Simulation summary

HSE run on triclinic MoCr7Cs24O28 [#1] finished: calculated band gap = 1.7 eV
r²SCAN run on Ba2MgSeO6 [Fm-3m] finished: net spin moment = 0.0 μB/atom
HSE run on monoclinic tristrontium tungstate (Sr3WO6) [#14] finished: calculated minimum direct band gap = 4.79 eV, calculated band gap including spin-orbit coupling = 4.56 eV, mass per unit volume = 6.13 g/cm^3, decomposition energy ΔE_d (compound minus competing phases) = -35 meV per atom
r2SCAN+rVV10 run on ZnIn2SnO6 [Ibca] finished: bulk modulus B_0 = 175 GPa
r²SCAN run on orthorhombic Zn2SrO3 [#71] finished: ε_s = 21
HSEsol run on sodalite-type tetracalcium trialuminate finished: heat of formation = -3.2 eV/atom
RPBE run on rhombohedral MoTi4C5(10-110) [#166] finished: adsorption energy of atomic oxygen at the GGA-RPBE level = 0.25 eV
r²SCAN run on Hf2Ti3C4 [C2/m] finished: bulk modulus B_0 = 203 GPa
r²SCAN run on tetragonal MgNa2GeO4 [#82] finished: net spin moment = 0.0 μB/atom
r²SCAN run on rhombohedral HfIn7Sc8F48 [#148] finished: heat of formation = -3.6 eV/atom
the study of a defect (r2SCAN, against HSE06's band edges) run on pseudowollastonite-type strontium germanate [#15], zinc interstitial (Zn_{i}) finished: formation energy of the defect with the Fermi level at mid-gap, under growth conditions that favour it = 0.11 eV, formation energy of the interstitial with the Fermi level at midgap, referenced to the pure element = -0.46 eV
r2SCAN+rVV10 run on trigonal BaBAsO5(21-30) [#152] finished: surface energy = 0.8 J m⁻²
HSE run on orthorhombic MgBaTe2 [#62] finished: calculated band gap = 2.0 eV
r²SCAN run on sulvanite-type copper tantalum telluride(310) (remark: may be polar) finished: surface energy = 0.6 J m⁻²
r²SCAN run on triclinic In2K3Te4 [#2] finished: net spin moment = 0.0 μB/atom
r²SCAN run on B2 AlSc [#221] finished: net spin moment = 0.0 μB/atom
r²SCAN run on monoclinic RhSc16Ca7Se32 [#12] finished: bulk modulus B_0 = 51 GPa
GGA-PBEsol run on nickeline (nickel arsenide) [#194] finished: modulus of rigidity (G) = 53 GPa, E-modulus = 144 GPa
HSE run on monoclinic AlSr2O3Br [#14] finished: calculated band gap = 5.1 eV
r²SCAN run on tetragonal Al3LiAs2Te2 [#115] finished: mean atomic volume = 26 Å3/atom
r2SCAN+rVV10 run on rock salt samarium bismuthide finished: heat of formation = -1.2 eV/atom [lab value: formation enthalpy = -215.9 kJ/mol, or -1.119 eV/atom (powder, 300 K, direct isoperibolic reaction calorimetry)]
r²SCAN run on tetragonal B16SbAs8P7(105) [#82] (remark: may be polar) finished: surface energy = 1.8 J m⁻²
r²SCAN run on D022 titanium trialuminide(112) [#139] finished: surface energy = 1.6 J m⁻²
an optimally tuned hybrid run on tetragonal CaB2C2 [#140] finished: calculated band gap = 0.9 eV